Computed values

Compound, Space group, System, Method, Remark, Result, experimental value
GaZn3InSe6, R3m, -, BEEF-vdW, -, lowest ω_opt(Γ) (< 0 if imaginary) 23.09 cm-1, -
K2CdThTeS3, Pm, -, PBEsol, -, polycrystalline longitudinal sound velocity 3.276 km/s; isotropic aggregate VS 1.699 km/s; Debye temperature from elastic constants 184.8 K, -
barium hexafluoropalladate(IV) (BaPdF6), Fm-3m, -, EV93, doubtful, hole effective mass mh* harmonically averaged over directions 7.317 m_e, -
chalcopyrite-type zinc germanium diphosphide, -, -, r²SCAN, -, cell volume per atom 19.9 Å^3/atom, volume = 20.05 Å³/atom (diffraction)
InCs2Cl5, I4mm, -, PBEsol, -, C33 15.07 GPa; C44 4.51 GPa; Poisson's ratio from the Hill-averaged bulk and shear moduli 0.323; polycrystalline longitudinal sound velocity 2.190 km/s; isotropic aggregate VS 1.119 km/s; Debye temperature from elastic constants 113.9 K, -
Cr5Al4Si, P4/mmm, -, SevenNet-0 (machine-learned potential), -, heat of formation -0.23 eV atom⁻¹, -
Hg4MgS3Te2, R3m, -, r²SCAN+rVV10, -, cell volume per atom 28.8 Å^3/atom, -
HgBeGe2As4, I-42m, -, PET-MAD-S 1.6 (machine-learned potential), -, C44 48.95 GPa; Poisson's ratio from the Hill-averaged bulk and shear moduli 0.262; polycrystalline longitudinal sound velocity 4.386 km/s; isotropic aggregate VS 2.491 km/s; Debye temperature from elastic constants 292.1 K, -
CuAu4, I4/mmm, -, PBEsol, -, Debye temperature from elastic constants 169.2 K, -
Ni2Sc2Si, Immm, "biaxial ε∥ = -0.75%, (001) plane", SevenNet-l3i5 (machine-learned potential), -, strain energy 1.325 meV/atom; half-trace of the in-plane stress tensor (compression negative) -1.846 GPa, -
CuAgLaCa, F-43m, -, r²SCAN+SOC, -, density of electronic states g(E) within roughly 0.2 eV on either side of the Fermi level 0.723 states/eV per atom; Fermi velocity averaged over the Fermi surface 4.440 10⁵ m/s, -
ordered Sc0.8Ga0.2N, Immm, with the lattice vectors of Sc4InN5, PBEsol, -, average nearest-neighbour interatomic distance 2.235 angstrom; Ga-site bond length averaged over the 6 nearest neighbours 2.231 angstrom, -
Al2RhRu2Ta, P4mm, -, PET-OMat-S (machine-learned potential), without LO-TO splitting, top zone-centre optical mode 394 cm-1, -
In4PdNi, P4/mmm, -, HSE06, -, bulk modulus B0 89 GPa, -
SnCoMn2, F-43m, "(111) in-plane biaxial strain of +2%, no out-of-plane cell relaxation", MS-PBEl, "doubtful: the run may have ended in a false, metastable or unconverged electronic or spin state", spin polarization near the Fermi level -14.60 %; largest on-site spin moment 3.768 Bohr magnetons, -
Ga6SbAs5, Cm, -, HSE06, -, cell volume per atom 24.2 Å^3/atom, -
YLaMg4, F-43m, "biaxial ε∥ = -4.5%, (110) plane", vdW-DF-C09, -, lowest ω_opt(Γ) (< 0 if imaginary) 78.27 cm-1, -
CdGeBi2, I-42d, -, r²SCAN+SOC, -, density of electronic states g(E) within roughly 0.2 eV on either side of the Fermi level 0.137 states/eV per atom, -
ZnCuZr4, P4/mmm, -, PBEsol, -, lowest ω_opt(Γ) (< 0 if imaginary) 82.54 cm-1, -
CuPdLa2, Amm2, -, PBEsol, -, heat of formation -0.44 eV atom⁻¹, -
zinc blende Si0.5Ge0.5, -, "biaxial ε∥ = +0.5%, (111) plane", HSEsol, -, calculated band-gap energy 1.02 eV, "Si0.5Ge0.5 (alloy, amorphous): optical gap = 1.45 eV (film, hydrogenated a-Si,Ge:H, about 50 at.% Ge, glow discharge, Tauc plot)"
chalcopyrite silver indium disulfide, I-42d, "biaxial ε∥ = -1.5%, (001) plane", PBEsol, -, strain energy 1.676 meV/atom; half-trace of the in-plane stress tensor (compression negative) -0.722 GPa, -
Au3Ru, Pm-3m, -, BEEF-vdW, -, Fermi velocity averaged over the Fermi surface 2.416 10⁵ m/s, -
NaCu2AsTe4, I-42m, -, HSE03, doubtful, average electron effective mass 0.56 m_e, -